Simulation summary

When ZrTi₃Co₂Si₂ (space group Pm) is calculated with r²SCAN, the volume is 15 Å^3/atom.
We ran r²SCAN on Sc₃CoIn (space group P6₃/mmc) (uniaxial [11̄00] strain of -2.4%) and found that its volume is 21 Å^3/atom.
We ran r²SCAN on RbErS₂ (space group R3̄m) (pressurized to 6 GPa) and found that its volume is 24 Å^3/atom. When RbErS2 (R-3m) at ambient pressure is measured, the volume is 26.67 Å³/atom (293 K, diffraction).
When Nb₃B₄ (space group Immm) is calculated with GGA-PBEsol, the volume is 10 Å^3/atom. In the lab, it shows a volume of 10.97 Å³/atom (diffraction).
When NbW₂S₅Te (space group Cm) (-1.5% equibiaxial strain in (010)) is calculated with rev-vdW-DF2, the volume is 19 Å^3/atom.
We ran MACE-MPA-0 (machine-learned potential) on Ti₃Fe₂Pd (space group P4/mmm) (+2% equibiaxial strain in (001)) and found that its volume is 14 Å^3/atom.
We ran HSE on RbAuS2 (space group Cmcm) and found that its volume is 35 Å^3/atom.
When CaWF₆ (space group Fm3̄m) is calculated with PET-OMat-S (machine-learned potential), the volume is 20 Å^3/atom.